{"compound": "CsRb2Cl3", "space_group": "P-3m1", "method": "DFT (PBEsol)", "remark": "doubtful", "direction-averaged hole mass mh (harmonic mean) [m₀]": 1.647}
{"compound": "t-hafnium dioxide", "system": "at p = 2.5 GPa", "method": "PET-OMat-S+D3(BJ) (machine-learned potential)", "lattice thermal conductivity (κxx + κyy + κzz)/3 at 300 K [W/m-K]": 5.132, "κL (⊥ c, 300 K) [W/m-K]": 5.372, "c-axis κ_lat at 300 K [W/m-K]": 4.654, "average lattice thermal conductivity of the isotopically pure crystal at 300 K [W/m-K]": 5.138, "experiment": "HfO2 (phase not stated) at ambient pressure: thermal conductivity 1.14 W/(m K) (298 to 698 K), thermal conductivity 1.73 W/(m K) (ceramic)"}
{"compound": "Ca₂YS₃", "space_group": "P3̄m1, trigonal", "system": "-1.5% axial strain in the [0001] direction", "method": "PET-OMat-S (machine-learned potential)", "lowest Γ-point phonon frequency excluding acoustic modes (imaginary reported as negative) [cm⁻¹]": 117.7}
{"compound": "Ba₂Ga₃Si", "space_group": "P6/mmm, hexagonal", "method": "hybrid DFT (HSE06)", "cell volume per atom [Å3/atom]": 28.0}
{"compound": "rutile germanium oxide", "system": "+1.6% axial strain in the [110] direction", "method": "PET-OMAD-S+D3(BJ) (machine-learned potential)", "total energy per atom referenced to zero strain [meV/atom]": 3.076, "uniaxial stress (+ tensile, − compressive) [GPa]": 6.487}
{"compound": "GeCl2", "space_group": "Pnma", "method": "r2SCAN+D3(BJ)", "highest Γ-point phonon frequency of the simulation cell [cm⁻¹]": 453.2}
{"compound": "vanadium(II) sulfide (VS)", "space_group": "P6̄m2, hexagonal", "method": "SCAN", "cell volume per atom [Å3/atom]": 13.0, "experiment": "VS (P63/mmc): volume 14.21 Å³/atom (diffraction)"}
{"compound": "BaSr2NiS4", "space_group": "C2/c", "method": "DFT (PBEsol)", "remark": "not the ground state", "ρ [g/cm³]": 4.160, "mean NN distance [Å]": 2.587, "lattice parameter along the a axis [Å]": 13.26, "lattice parameter b [Å]": 8.772, "c lattice constant [Å]": 7.725, "angle between the a and c axes of the conventional cell [deg]": 117.4}
{"compound": "ZrPtAl", "space_group": "P6̄2m, hexagonal", "method": "SevenNet-0 (machine-learned potential)", "remark": "without LO-TO splitting", "maximum zone-center phonon frequency (no LO-TO splitting) [cm⁻¹]": 276}
{"compound": "MgSnBr₆", "space_group": "R3̄, rhombohedral", "system": "(0001) biaxial strain, ε = -1.5%", "method": "evGW@r2SCAN", "calculated min. direct gap [eV]": 3.533}
{"compound": "Zn₃CdO₄", "space_group": "P4̄3m, cubic", "method": "DFT (PBEsol)", "remark": "doubtful: the gap is so narrow that the bands may be inverted", "direction-averaged hole mass mh (harmonic mean) [m₀]": 0.163}
{"compound": "BaPdNiGa", "space_group": "R3m", "method": "r2SCAN+rVV10", "ΔEf [eV per atom]": -0.48}
{"compound": "GaAl5PAs5", "space_group": "P3m1", "system": "-1.2% biaxial strain in the (0001) plane", "method": "DFT (PBEsol)", "calculated electronic band gap [eV]": 1.21}
{"compound": "SrPbCdO₂Br₂", "space_group": "Cm, monoclinic", "method": "DFT (PBEsol)", "Hill-averaged shear modulus GH [GPa]": 17.49, "Young's modulus E in the Hill approximation [GPa]": 45.86, "Poisson's ratio (Voigt–Reuss–Hill average)": 0.311, "polycrystalline longitudinal sound velocity [km/s]": 3.177, "polycrystalline transverse sound velocity [km/s]": 1.665}
{"compound": "NaInGeO₄", "space_group": "I4̄, tetragonal", "method": "hybrid DFT (HSE06)", "ΔEf [eV per atom]": -1.70}
{"compound": "VW₂CN₂", "space_group": "C2, monoclinic", "method": "PET-OMAD-S (machine-learned potential)", "Hill-averaged shear modulus GH [GPa]": 219.6, "Young's modulus E in the Hill approximation [GPa]": 546.8, "Poisson's ratio (Voigt–Reuss–Hill average)": 0.245, "polycrystalline longitudinal sound velocity [km/s]": 7.018, "polycrystalline transverse sound velocity [km/s]": 4.080, "ΘD (elastic) [K]": 633.6}